DFT results

Q: What does DFT-PBEsol give for CoRhNi2Cu3 in P21/m?
A: The mean atomic volume is 11.3 A^3/atom.

Q: What does DFT (LDA) give for a Se dopant on a S site (SeS) (next to 3 Al and 1 Zn) in ZnAl5S8 in F-43m (1 out of 32) (remark: doubtful)?
A: The density of states within about 0.4 eV of the Fermi energy is 0.159 states/eV per atom.

Q: What does DFT-PBEsol give for a neutral Al monovacancy (VAl) (site 1 of 2) in MnCo5Al4 in P4/mmm (40-site supercell, all Δμ = 0 relative to the elemental phases)?
A: The E_form is 3.52 eV.

Q: What does BEEF-vdW give for the (101) Ru4NiAl5 surface in P4/mmm (11.7 Å thick) (remark: doubtful: it includes the strain energy of another functional's geometry)?
A: The specific surface energy is 2.68 J/m².

Q: What does DFT-PBEsol give for the (001) MnFe3Ni2 surface in C2/m (10.4 Å thick) (remark: doubtful)?
A: The avg. NN distance rNN is 2.437 Å, the vertical distance between the film's topmost and bottommost nuclei is 8.987 Å and the minimum interatomic distance is 2.423 Å.

Task: estimate the r²SCAN+D3(BJ)+SOC result for a neutral Ga monovacancy (VGa) in YRu2Ga2B in P4/mmm (24-site supercell, all Δμ = 0 relative to the elemental phases).
Answer: E_form 2.68 eV

Task: estimate the PET-OMat-S (machine-learned potential) result for Pd2CuAl3 in P-3m1.
Answer: mean atomic volume 14.1 A^3/atom

Q: What does r²SCAN+rVV10 give for WMn4Ru in F-43m (remark: doubtful: the average over energy may be far from the value at the Fermi level itself, and can even change the other way)?
A: The density of states within about 0.4 eV of the Fermi energy is 1.189 states/eV per atom.

Task: estimate the DFT (r2SCAN) result for a Ta dopant on a Co site (TaCo) in cubic Laves phase TiCo2 (1 out of 16).
Answer: cell length a 6.658 Å, average of the 6 shortest interatomic distances from the doping site 2.390 Å and relative change in mean atomic volume 3.657 %

Task: estimate the hybrid DFT (HSE06) result for the (11-20) Ir2RhCo3 surface in P3m1 (7.9 Å thick) (remark: doubtful: it includes the strain energy of another functional's geometry).
Answer: specific surface energy 2.47 J/m²

Experiment gives Nb (Im-3m) a volume of 18.07 Å³/atom (diffraction).
Q: What does DFT (r2SCAN) give for niobium (Nb) in Fd-3m?
A: The mean atomic volume is 18.8 A^3/atom.

Q: What does TM give for the (111) vacancy-ordered double perovskite potassium hexachlorotitanate surface in Fm-3m (5.6 Å thick)?
A: The calculated bandgap energy is 2.46 eV.

Q: What does DFT (r2SCAN) give for ZrTeHI in R3m?
A: The calculated bandgap energy is 1.49 eV.

Task: estimate the HISS result for an isolated sheet of WMo4S4Se6 (remark: doubtful).
Answer: E_vac − E_VBM 6.23 eV

Q: What does MACE-MPA-0 (machine-learned potential) give for HfZr4C4N in I4/mmm (remark: without LO-TO splitting)?
A: The top zone-centre optical mode is 574 cm-1.

Q: What does optPBE-vdW give for the (001) surface of Ru5Ir6Co in Immm (17.0 Å film) (remark: doubtful)?
A: The density of states within about 0.2 eV of the Fermi energy is 1.195 states/eV per atom, the degree of spin polarisation around EF is -3.38 % and the maximum site-projected spin moment is 0.916 μ_B.

Q: What does hybrid DFT (HSE06) give for Sc2LiAl2 in P4/mbm?
A: The calculated bandgap energy is 0.00 eV.

Q: What does DFT (LDA) give for a Bi dopant on a Se site (BiSe) in Zn3S2Se in P3m1 (1 out of 4) (remark: doubtful: the moment doesn't fit the electron count, so bands are partly filled on this k-mesh)?
A: The calculated energy of the lowest unoccupied state relative to the highest occupied state is 0.000 eV.

Task: estimate the WC result for an As dopant on a Se site (AsSe) (site 2 of 3) in Mg2CdSe3 in Cc (1 out of 18).
Answer: total spin magnetic moment of the cell 1 μ_B and maximum site-projected spin moment 0.528 μ_B

Q: What does hybrid DFT (HSE06) give for the (110) surface of orthorhombic PtSi in Pnma (9.1 Å film) (remark: doubtful: it includes the strain energy of another functional's geometry)?
A: The specific surface energy is 1.55 J/m².

Q: What does DFT (LDA) give for the (110) MgScZnIn surface in F-43m (21.6 Å thick)?
A: The electron work function is 3.92 eV.

As measured, Ba2ZrO4 (I4/mmm) has a volume of 17.16 Å³/atom (diffraction).
Task: estimate the hybrid DFT (HSE06) result for K2NiF4-type Ba2ZrO4.
Answer: mean atomic volume 16.8 A^3/atom

Task: estimate the Hartree-Fock result for an Ag dopant on a Mn site (AgMn) (next to 3 Br and 3 Cl) in Mn2Cl2BrI in Cm (1 out of 8).
Answer: total spin magnetic moment of the cell 4 μ_B and maximum site-projected spin moment 4.772 μ_B

Task: estimate the r²SCAN+rVV10 result for a vanadium dopant on a Ge site in Cu2ZnGeTe4 in I-42m (1 out of 5) (remark: doubtful: it includes the strain energy of another functional's geometry).
Answer: substitutional energy -0.32 eV